r2SCAN run on Y2Pd2Pb in P4/mbm finished: formation energy = -0.90 eV/atom
r2SCAN+rVV10 run on Hf2TaAs2Te2 in R-3m finished: formation energy = -0.82 eV/atom
HSEsol run on MgPo in Fm-3m finished: formation energy = -0.73 eV/atom
r2SCAN run on ScAlSi2O7 in C2 finished: formation energy = -3.27 eV/atom
r2SCAN run on Cs2PtO2 in Immm, no spin finished: formation energy = -1.08 eV/atom
r2SCAN run on Sc4Fe2AlSi3 in Cm finished: formation energy = -0.61 eV/atom
HSE06 run on thorium(IV) silicate (ThSiO4) in I41/amd finished: formation energy = -3.50 eV/atom [lab value: formation enthalpy -2118 kJ/mol (by oxide melt solution calorimetry)]
r2SCAN+U run on Ca2TiTcO6 in P21/c finished: formation energy = -2.98 eV/atom
PBE run on Co3Ru6Ga7 in P4/mmm finished: formation energy = -0.21 eV/atom
r2SCAN run on U3Au4Ga4 in C2/m finished: formation energy = -0.41 eV/atom
r2SCAN run on Na2CrMoS4 in P2/c finished: formation energy = -1.14 eV/atom
r2SCAN run on RePdPt7Pb in I4/mmm finished: formation energy = -0.11 eV/atom